DFT results

δ-molybdenum monocarbide / CHGNet 0.3.0 (machine-learned potential) / shear modulus (VRH average): 13.70 GPa / Hill-averaged Young's modulus: 40.50 GPa / elastic stiffness constant C11: 369.7 GPa / elastic stiffness constant C12: 289.1 GPa / elastic stiffness constant C44: 5.29 GPa / νH: 0.479; vs experimental value: MoC (phase not stated): Poisson's ratio = 0.2038 (298 K, sample density 7.60 g/cm3, not fully dense)
Hf2Ni2GeSi3 (Pm), under uniaxial strain of +2% in the [100] direction, other dimensions fixed / GGA-PBE / N(E) within ~0.2 eV of EF: 0.514 states/eV per atom / total energy per atom referenced to zero strain: 4.306 meV per atom / tension-positive uniaxial stress: 3.972 GPa
Ga2AlP2As (I-4m2) / GGA-PBE / conduction-band effective mass: 0.11 m_e
WMo2N3 (P-3m1), +1.6% biaxial strain in the (0001) plane / PET-MAD-S 1.6 (machine-learned potential) / total energy per atom referenced to zero strain: 7.947 meV per atom / mean in-plane stress σ∥ (positive = tensile): 7.798 GPa
ordered Ge0.25Si0.75 (P-4m2) / GGA-PBEsol / lowest q = 0 optical phonon frequency ν_opt (minus sign if imaginary): 115.6 cm-1
Sr6CN2S (P4/mmm) / r2SCAN0 / calculated E_gap: 1.41 eV
Tl3ClBr2 (P-6m2) / GGA-PBEsol / lowest q = 0 optical phonon frequency ν_opt (minus sign if imaginary): 25.10 cm-1
HfNb2N3 (I4/mmm), +2% strain applied along the [001] axis / GGA-PBEsol / average transverse strain: -0.265 %
RbKCa2F6 (Fm-3m), +2% strain applied along the [001] axis / GGA-PBE / conduction-band effective mass: 0.54 m_e
CoAg (Cmmm) / EAM (force field) / volume: 14.3 Å^3/atom
cesium lead iodide (I4/mcm) / GGA-PBEsol / volume: 47.1 Å^3/atom; vs experimental value: CsPbI3 (Pnma): volume = 47.46 Å³/atom (295 K, diffraction)
barium oxide (P4/nmm), at the lattice parameters of PbO / r2SCAN+rVV10 / conduction-band effective mass: 0.53 m_e; vs experimental value: unstrained BaO (phase not stated): electron mass = 0.86 m_e (500 to 700 K, polaron, Hall mobility)
La3ScGe3 (P-6m2), at 3 gigapascals / GGA-PBE (remark: doubtful) / N(E) within ~0.2 eV of EF: 0.357 states/eV per atom
LiF2H (R-3m) / GGA-PBE / lattice constant a: 3.044 angstrom / c lattice constant: 13.26 angstrom / volumetric mass density: 2.151 g/cm^3 / average nearest-neighbor distance: 1.374 angstrom; vs experimental value: a = 3.003, c = 13.186 Å (CsCl2I type), density = 2.22 g/cm³
C15 CaPd2 (Fd-3m), at 3 gigapascals / GGA-PBE (remark: without LO-TO splitting) / highest phonon wavenumber at q = 0 (without LO–TO splitting): 256 cm-1
VNbO4 (Cmmm), on the lattice of TaNbO4 / LAK / N(E) within ~0.2 eV of EF: 0.334 states/eV per atom / spin polarization ratio near the Fermi energy: 80.81 % / maximum spin magnetic moment on a single atom: 1.608 Bohr magnetons
barium disilicide (P6/mmm) / GGA-PBEsol / N(E) within ~0.2 eV of EF: 0.579 states/eV per atom / average vF: 5.496 10⁵ m/s
NaAgO (I4/mmm), +1% uniaxial strain along [001] / GGA-PBE / average transverse strain: -0.174 %
MoZr2N3 (P-3m1), at the lattice parameters of HfZr2N3 / PBE+rVV10L / N(E) within ~0.2 eV of EF: 0.537 states/eV per atom
cubic germanium selenide / GGA-PBE / volume: 22.6 Å^3/atom; vs experimental value: GeSe (Pnma): volume = 22.91 Å³/atom (diffraction)
ScInGa2Se6 (R3) / WC / volume: 23.4 Å^3/atom
AlNiCu (I4mm) / MACE-MPA-0 (machine-learned potential) / lowest q = 0 optical phonon frequency ν_opt (minus sign if imaginary): 187.3 cm-1
ZrSi3O8 (C2) / GGA-PBEsol / calculated E_gap: 5.25 eV
silicon pyrophosphate (P63/m) / PBEsol+D3 / direction-averaged hole mass mh (harmonic mean): 1.854 m_e